In₂B₅P₂Sb₅ (space group Cm, #8) | DFT-PBEsol | heat of formation: 0.34 eV/atom
rocksalt cesium bromide, -4.5% (001) biaxial strain, out-of-plane dimension fixed | PBEsol+D3(BJ) | lowest zone-centre optic mode frequency (negative when imaginary): 80.15 cm⁻¹
lead cadmium sulfide PbCdS₂ (space group R3m, #160) | DFT-PBE | average volume per atom: 30.8 Å³ per atom
ordered Sn₀.₁Si₀.₄Ge₀.₅ (space group Imm2, #44) | vdW-DF-cx (remark: doubtful: it includes the strain energy of another functional's geometry) | heat of formation: 0.05 eV/atom
Hf₃VCN₃ (space group I4mm, #107), under biaxial strain of -0.5% in the (001) plane | DFT-PBE (remark: doubtful) | computed E_gap: 0.00 eV
magnesium hafnium arsenide MgHfAs₂ (space group R3̄m, #166) | DFT (LDA) | mean density of states in a window of roughly ±0.2 eV centred on EF: 0.197 states/eV per atom | mean magnitude of the group velocity on the Fermi surface: 6.472 10⁵ m/s
Ge3Si (space group R3m), +2.4% biaxial strain in the (11-20) plane | SevenNet-0 (machine-learned potential) | average volume per atom: 23.2 Å³ per atom
thortveitite-type scandium disilicate | DFT-r2SCAN (remark: doubtful: it includes the strain energy of another functional's geometry) | heat of formation: -3.47 eV/atom
chromium telluride Cr₅Te₈ (space group P3̄m1, #164), under 1 GPa | DFT-PBE | average volume per atom: 24.5 Å³ per atom
ScSbSeTe₂, two-dimensional (2D) nanosheet, under an in-plane biaxial strain of +1% | DFT-r2SCAN | computed E_gap: 1.24 eV
gallium phosphide (space group R3̄m, #166) | GFN1-xTB (tight binding) | Hill shear modulus: 33.41 GPa | polycrystalline Young's modulus (Hill): 84.20 GPa | energy per atom referenced to the Pa3̄ structure: -18.63 meV/atom; vs experiment: GaP (F-43m): shear modulus 56 GPa (polycrystal, 298 K), Young's modulus 140 GPa
sodium rhenium chloride Na₂ReCl₆ (space group Fm3̄m, #225) | DFT-PBEsol | heat of formation: -1.12 eV/atom
TiSn4S8Se2 (space group P3m1) | PET-MAD-S 1.6+D3(BJ) (machine-learned potential) (remark: without LO-TO splitting) | highest Γ-point phonon frequency: 368 cm⁻¹
barium calcium titanium oxide BaCaTi₂O₆ (space group P4/mmm, #123), uniaxial strain ∥ [110]: -1.6% | DFT-PBE | computed smallest valence-to-conduction band gap at the same k-point: 2.020 eV
Zr₄SSeTe₆, two-dimensional (2D) nanosheet | PBE+D3(BJ) | work function: 4.88 eV
Ba2ZrPbO6 (space group I4/m), +1.6% biaxial strain in the (001) plane, other dimensions held | DFT-PBEsol (remark: doubtful) | harmonic average of the effective mass of holes over crystal directions: 2.436 mₑ
intermetallic YFe₃ (space group R3̄m, #166) | DFT-PBE | mean density of states in a window of roughly ±0.4 eV centred on EF: 1.012 states/eV per atom | spin polarization near EF: -18.16 % | largest on-site spin moment: 2.221 Bohr magnetons; vs experiment: ordered moment 1.77 μB (polycrystal, for Fe, 2 K, mean over Fe sites)
Ni2CuAg (space group F-43m) | DFT-PBEsol | average volume per atom: 12.2 Å³ per atom
PZT 50/50 (space group Pmm2, #25) | DFT-PBE (remark: doubtful) | length of lattice vector c: 4.452 Å
sodium silver copper oxide Na₂AgCuO₄ (space group Amm2, #38), under biaxial strain of +0.5% in the (100) plane | DFT-PBE | distance from Na to its farthest first-shell neighbor: 2.619 Å | (100) out-of-plane strain: -0.106 %
potassium zinc phosphide K₄ZnP₂ (space group R3̄m, #166), under biaxial strain of +3% in the (0001) plane | DFT-PBEsol (remark: without LO-TO splitting) | highest Γ-point phonon frequency: 413 cm⁻¹; vs experiment: unstrained K4ZnP2 (R-3m): highest zone-centre phonon 415 cm⁻¹ (powder, far-infrared absorption)
Zr3TiS8 (space group I-42m) | MACE-MPA-0 (machine-learned potential) | average volume per atom: 20.8 Å³ per atom
ordered WSe₁.₅S₀.₅ (space group Cm, #8) | DFT (LDA) | harmonic average of the effective mass of holes over crystal directions: 0.796 mₑ
indium aluminum selenide InAlSe₃ (space group C2/m, #12), uniaxial strain ∥ [100]: +3% | DFT-PBEsol (remark: doubtful: the gap is so narrow that the bands may be crossed or inverted) | computed E_gap: 0.03 eV
Pb₄SnSe₄Te (space group R3m, #160), under biaxial strain of -0.75% in the (0001) plane | DFT (LDA) | energy relative to the unstrained structure: 0.750 meV/atom | average in-plane stress (tensile positive): -0.575 GPa
AlB₂N₃ (space group Amm2, #38), under 4 GPa | HSE06@PBE | computed E_gap: 3.47 eV
B1 yttrium arsenide | DFT-PBEsol | ρ: 5.722 g cm⁻³ | mean nearest-neighbour distance: 2.875 Å | a-axis lattice constant: 5.751 Å | average Y-site bond length (6 nearest neighbors): 2.875 Å; vs experiment: density 5.59 g/cm³ (cubic), a = 5.786 Å (NaCl type)
rubidium sodium chromium fluoride Rb₂NaCr₃F₁₂ (space group R3̄m, #166) | PBE+U | magnetic moment: 0.50 μB per atom
intermetallic Mg₂LiPd₃In₂ (space group P4̄m2, #115) | DFT-PBE | DOS at EF: 0.338 states/eV per atom
NaPt4Sb2 (space group R-3m) | PET-OMAD-S (machine-learned potential) | lowest zone-centre optic mode frequency (negative when imaginary): 44.59 cm⁻¹
AuB₃As₃ (space group Pm, #6) | GFN1-xTB (tight binding) | average volume per atom: 18.5 Å³ per atom
Ga₂AsBi (space group P4̄m2, #115), -2.25% (110) biaxial strain, out-of-plane dimension fixed | DFT-r2SCAN | energy relative to the unstrained structure: 11.35 meV/atom | average in-plane stress (tensile positive): -3.147 GPa